Calculated properties

## Sc10Bi3Sb5Te2 in #38
GGA-PBEsol results
cell volume per atom: 25 Å^3/atom

## HfGe2BiO8 in #119
GGA-PBEsol results
cell volume per atom: 12 Å^3/atom

## ordered AlTe0.75S0.25 in #221
GGA-PBEsol results
cell volume per atom: 23 Å^3/atom

## Y2NbVSe8 in #82
revTPSS results
cell volume per atom: 26 Å^3/atom

## GaSiO3 in #162
LAK results
cell volume per atom: 12 Å^3/atom

## TlAsTe2 in #160
r²SCAN results
cell volume per atom: 31 Å^3/atom

## Al7BSb8 in #44
HSE results
cell volume per atom: 29 Å^3/atom

## SrSiV2O8 in #147
r²SCAN results
cell volume per atom: 13 Å^3/atom

## Pt2AuAg3 in #164
EAM (force field) results
cell volume per atom: 16 Å^3/atom

## RuZn2Si in #194
r2SCAN+SOC results
cell volume per atom: 15 Å^3/atom

## Ni4Zn in #87
r²SCAN results
cell volume per atom: 11 Å^3/atom

## La2Y6AgAu3 in I4mm
GGA-PBEsol results
cell volume per atom: 26 Å^3/atom

## ordered Cd0.2Zn0.8Se0.3S0.5Te0.2 in #5
GGA-PBEsol results
cell volume per atom: 23 Å^3/atom

## BiSnO2Br in #42
HSE results
cell volume per atom: 20 Å^3/atom

## Ti2FePdSb2 in #122
r²SCAN results
cell volume per atom: 18 Å^3/atom

## SrPd2Sb2 in P4/nmm
GGA-PBEsol results
cell volume per atom: 23 Å^3/atom

## Sn4C2PSe in #38
GGA-PBEsol results
cell volume per atom: 18 Å^3/atom

## TiTaTe in P4/nmm
rev-vdW-DF2 results
cell volume per atom: 21 Å^3/atom

## monoclinic hafnium molybdate in #15
HSE results
cell volume per atom: 13 Å^3/atom

## FePt4 in #87
r²SCAN results
cell volume per atom: 15 Å^3/atom

## La2Rh2Ga in #64
PET-OMat-S (machine-learned potential) results
cell volume per atom: 22 Å^3/atom

## Cs5F4Cl in #12
r²SCAN results
cell volume per atom: 30 Å^3/atom

## V6ZnHgN in I4/mmm
GGA-PBEsol results
cell volume per atom: 13 Å^3/atom

## PtSn4 in #68
r²SCAN results
cell volume per atom: 24 Å^3/atom
observed: volume = 23.39 Å³/atom (diffraction)